| Compound | Space group | Case | Theory | Result | lab value |
|---|---|---|---|---|---|
| NbS₂Cl₂ | C2/m | [001] axis strained uniaxially by -3.6% | HSE06@PBE | computed bandgap 2.15 eV | unstrained NbS2Cl2 (C2/m): band gap 1.89 eV (single crystal, 298 K, indirect, optical absorption) |
| Li₂Cu₂NCl | Immm | +1.5% (010) biaxial strain | PBEsol | distance from Li to its farthest first-shell neighbor 2.027 angstrom; strain perpendicular to the (010) plane -0.779 % | - |
| TaSSe | P6₃mc | at a pressure of 1 GPa | rev-vdW-DF2 | density of states within about 0.2 eV of the Fermi energy 0.828 states/eV per atom | - |
| HfMoS₅ | I4mm | - | PBE | volume per atom 35.1 A^3/atom | - |
| Cd3B2Sn3C2 | P-6m2 | - | PBE | calculated density 6.684 g cm⁻³; average nearest-neighbour interatomic distance 2.340 angstrom; unit cell dimension a 3.871 angstrom; average distance from the Sn site to its first coordination shell 2.339 angstrom | - |
| SrPbCuO3 | Imm2 | at 2.5 GPa | PBE | volume per atom 15.2 A^3/atom | - |
| In₄Al₂P₃Sb₃ | Cm | [100] axis strained uniaxially by +1.2% | r2SCAN | volume per atom 28.2 A^3/atom | - |
| rock-salt PbSe | Fm3̄m | - | LAK | volume per atom 31.6 A^3/atom | volume 28.67 Å³/atom (298 K, diffraction) |
| In4N3As | Amm2 | -1% biaxial strain in the (010) plane | PBEsol | density of states within about 0.2 eV of the Fermi energy 0.125 states/eV per atom | - |
| HfZrN2 | P4/mmm | -3% biaxial strain in the (001) plane | r2SCAN | density of states within about 0.2 eV of the Fermi energy 0.284 states/eV per atom; Fermi-surface average of v_F 10.59 10⁵ m/s | - |
| corundum-type Ti2O3 | R-3c | +1% uniaxial strain along [11-20], other dimensions held | PBE | computed bandgap 0.00 eV | unstrained Ti2O3 (R-3c): band gap 0.1 eV |
| ordered Si₀.₅Sn₀.₅ | P6₃mc | - | HSE06@PBE | computed bandgap 0.68 eV | - |
| TiSiO₄ | P6₃mc | under biaxial strain of +1% in the (0001) plane, other dimensions fixed | HSE06 | computed min. direct gap 5.655 eV | - |
| Na₅LiS₆ | Amm2 | -1.5% (001) biaxial strain | PBE | m_e* 0.35 m_e | - |
| Sn3ZnO4 | Pmm2 | - | r²SCAN+rVV10 | computed bandgap 0.67 eV | - |
| Ga₅AlN₆ | Cm | - | PBE | computed min. direct gap 2.055 eV | - |